Calculated properties

Calculations on ordered Sn0.5Ge0.5Te in Cm, #8 with HSE03 yield a calculated smallest direct gap of 0.394 eV.
With PBE, we obtain for Nb3VN4 (11-20) in P-6m2, #187 (thickness t = 5.8 Å) a density of states within about 0.2 eV of the Fermi level of 0.713 states/eV per atom.
With LDA, we obtain for a neutral sulfur-site vacancy (V_S) in WSTe in P-6m2, #187 (-1.2% biaxial strain in the (0001) plane, 24-atom supercell) a net spin moment of the cell of 0.002 μB and a largest spin moment on one atom of 0.001 μB.
Calculations on Y3In2Al2GaN8 in Cm, #8 with PBE (remark: doubtful: it includes the strain energy of another functional's geometry) yield an energy of formation of -0.70 eV per atom.
As measured, Ga2AlN3 (alloy, P63mc) has a band gap of 4.09 eV (film, photoluminescence peak). With HSE06@PBE, we obtain for a neutral oxygen interstitial defect (O_i) in Ga2AlN3 in Imm2, #44 (30-atom supercell) a calculated widest gap near the Fermi level of 3.801 eV and a calculated gap between filled and empty levels of 3.801 eV.
With PBE, we obtain for NbSi2C3 in Cmc21 a volume of 11.5 Å³ per atom.
Calculations on TiVSi2 in Pmmm, #47 with PBE yield a density of states within about 0.4 eV of the Fermi level of 0.704 states/eV per atom.
In experiments on TiO2 (rutile, P42/mnm), the mean surface energy is 2.2 J/m² (anhydrous surface). With vdW-DF-cx, we obtain for the (100) surface of TiO2(B) in C2/m (17.5 Å film) (remark: doubtful: it includes the strain energy of another functional's geometry) a surface energy of 1.74 J/m².